We ran r²SCAN on Ag2PdSn (Pm) (-0.5% biaxial strain in the (100) plane) and found that its lattice constant a is 5.211 Å, its lattice constant b is 4.702 Å, its lattice constant c is 5.788 Å, its density is 10.33 g/cm³, its mean distance to the nearest neighbour is 2.816 Å and its shortest distance from Sn to its first shell of neighbours is 2.785 Å.

When trigonal O8Si2SnTi (P3) (under 1.5 GPa pressure) is calculated with PBEsol, the lattice constant a is 5.168 Å, the lattice constant c is 9.417 Å, the density is 2.674 g/cm³, the mean distance to the nearest neighbour is 1.699 Å, the shortest distance from O to its first shell of neighbours is 1.608 Å and the longest distance from O to its first shell of neighbours is 1.936 Å.

We ran PBEsol on orthorhombic N2OSi2 (Cmc2_1) (biaxial ε_∥ = +2.4%, (010) plane) and found that its lattice constant a is 9.145 Å, its lattice constant b is 5.455 Å, its lattice constant c is 4.984 Å, its density is 2.676 g/cm³, its mean distance to the nearest neighbour is 1.685 Å and its shortest distance from O to its first shell of neighbours is 1.647 Å. As measured, N2OSi2 (Cmc21) has a = 8.872, b = 5.492, c = 4.849 Å (diffraction, on the paper's own axes). As measured, unstrained N2OSi2 (sinoite, Cmc21) has a density of 2.84 g/cm³ (calculated density).

We ran PBE on cubic AlMn3Si (Pm-3m) (under 10 GPa pressure) and found that its lattice constant a is 4.196 Å, its density is 4.942 g/cm³, its mean distance to the nearest neighbour is 2.272 Å and its mean distance from the Si site to its 6 nearest neighbours is 2.098 Å.